Fe2PtNi [Cmmm] | MACE-MPA-0 (machine-learned potential) | cell volume per atom: 12.9 Å³/atom
MgS (magnesium sulfide) [P6_3mc], started as P63mc | PBEsol | cell volume per atom: 22.6 Å³/atom; vs experiment: MgS (Fm-3m): volume = 17.61 Å³/atom (diffraction)
cubic InP [F-43m] | Vashishta (force field) | cell volume per atom: 25.3 Å³/atom; vs experiment: volume = 25.27 Å³/atom (diffraction)
intermetallic CaZrMn2Co2 [Imm2] | SevenNet-l3i5 (machine-learned potential) | cell volume per atom: 14.8 Å³/atom